Calculations on TiVMo2O6 (R3) (biaxial ε_∥ = +1.2%, (0001) plane) with hybrid DFT (HSE06) (remark: doubtful) yield a magnetic moment of 0.30 μB per atom.
Calculations on SrIr2O6 (P-31m) ([11-20]–[1-100] shear strain: +5.4%) with M06-SX yield a magnetic moment of 0.00 μB per atom.
With PBEsol+SOC, we obtain for 1T-VTe2 (P-3m1) a magnetic moment of 0.37 μB per atom.
Calculations on Mn2CoAl (F-43m) with TASK (remark: doubtful: the run may have ended in a false, metastable or unconverged electronic or spin state) yield a magnetic moment of 2.06 μB per atom. In experiments on it, the saturation moment per atom is 0.5 μB (polycrystal, 5 K, SQUID magnetometry).
With DFT (r2SCAN), we obtain for Fe2AlB2 MAB phase a magnetic moment of 0.60 μB per atom. Measurements on it find a saturation moment per atom of 0.5 μB (orthorhombic AlFe2B2 type, powder, SQUID magnetometry).
Calculations on Mn3Pb (Fm-3m) (keeping the Mn3Ge lattice) with vdW-DF-cx (remark: doubtful) yield a magnetic moment of 0.26 μB per atom.
Calculations on Mn2CoZn (P4mm) (biaxial ε_∥ = +1.5%, (100) plane) with rev-vdW-DF2 yield a magnetic moment of 1.67 μB per atom.
Calculations on GdOH (P4/nmm) with DFT (PBEsol) yield a magnetic moment of 2.33 μB per atom.
With BEEF-vdW, we obtain for Ag2FeSnS4 (Fmm2) a magnetic moment of 0.00 μB per atom.
Calculations on MnRh2Al3 (P4/mmm) (biaxial ε_∥ = +0.75%, (001) plane) with revTPSS yield a magnetic moment of 0.38 μB per atom.
With HSEsol, we obtain for FePt2Ni (P4/mmm) (-2.25% axial strain in the [001] direction) a magnetic moment of 1.42 μB per atom.
With DFT (LDA), we obtain for stannite Cu2MnSnSe4 (I-42m) (+2% biaxial strain in the (001) plane, other dimensions held) a magnetic moment of 0.61 μB per atom.
Calculations on TiAu2 (I4/mmm) (+1.2% biaxial strain in the (100) plane) with hybrid DFT (HSE06) yield a magnetic moment of 0.27 μB per atom.
With r2SCANh, we obtain for Cs2MoF5 (P4/mmm) (biaxial ε_∥ = -1.5%, (001) plane) (remark: not the ground state) a magnetic moment of 0.38 μB per atom.
Calculations on La3Fe6Si2Ge (C2/m) with optB88-vdW yield a magnetic moment of 0.66 μB per atom.
Calculations on WV4C5 (P-6m2) (keeping the WMo4C5 lattice) with optB86b-vdW yield a magnetic moment of 0.25 μB per atom.
Calculations on LaNiO4 (P-1) (-2% axial strain in the [001] direction) with HISS yield a magnetic moment of 0.17 μB per atom.
Calculations on SrMnF6 (R-3m) with LDA+U yield a magnetic moment of 0.38 μB per atom.
Calculations on VFe5 (P2/m) with MS-PBEl (remark: doubtful) yield a magnetic moment of 1.56 μB per atom.
Calculations on TaPd2Ni (P4/mmm) (-3.6% biaxial strain in the (001) plane, other dimensions held) with r2SCAN+rVV10 yield a magnetic moment of 0.17 μB per atom.
Calculations on Sc3Co2Zn (P4/mmm) with HISS yield a magnetic moment of 0.13 μB per atom.
With DFT (PBEsol), we obtain for CaMn2As2 (P-3m1) (biaxial ε_∥ = +2%, (0001) plane) (remark: not the ground state) a magnetic moment of 0.94 μB per atom.
Calculations on ScMnAu4 (P4/mmm) with DFT (r2SCAN) yield a magnetic moment of 0.67 μB per atom.
With DFT (r2SCAN), we obtain for In2MnCdF6 (Fm-3m) (keeping the In2MnZnF6 lattice) a magnetic moment of 0.50 μB per atom.
With DFT (PBEsol), we obtain for Rh2Ni3 (Immm) (biaxial ε_∥ = -0.5%, (100) plane) (remark: doubtful: two programs disagree under PBEsol) a magnetic moment of 0.16 μB per atom.
Calculations on TbTlSe2 (R-3m) with DFT (PBEsol) yield a magnetic moment of 1.50 μB per atom.
Calculations on Ti3Mg2 (R-3m) with DFT (PBEsol) yield a magnetic moment of 0.39 μB per atom.
With DFT (PBEsol), we obtain for LaAuCo2 (R3m) a magnetic moment of 0.62 μB per atom.
Calculations on Sr2RuZnO6 (C2/m) with DFT (PBEsol) yield a magnetic moment of 0.20 μB per atom.
Calculations on WCo3AlCu (I4/mmm) with DFT (LDA) yield a magnetic moment of 0.06 μB per atom.
Calculations on BaCoS2O8 (C2/m) with DFT (r2SCAN) yield a magnetic moment of 0.25 μB per atom.
With hybrid DFT (HSE06), we obtain for TiBiS2 (P-6m2) ([11-20]–[0001] shear strain: +1.8%) a magnetic moment of 0.23 μB per atom.